Simulation summary

1. Al₅Cu₂NiCo₂ (Cm, monoclinic): DFT (r2SCAN) unit-cell edge length a 11.69 Å, length of lattice vector b 4.008 Å, unit cell dimension c 6.645 Å, mass density 5.608 g/cm^3, mean distance to the closest neighbouring atom 2.404 Å, ∠(a, c) of the conventional cell 123.4 degrees
2. cubic double perovskite NbAlSr₂O₆: hybrid DFT (HSE06) unit-cell edge length a 7.770 Å, mass density 5.538 g/cm^3, mean distance to the closest neighbouring atom 2.086 Å, smallest first-neighbour distance of strontium 2.747 Å, d_max from Sr to its first coordination shell 2.747 Å; vs observed: a = 7.786 Å (experimental cell edge)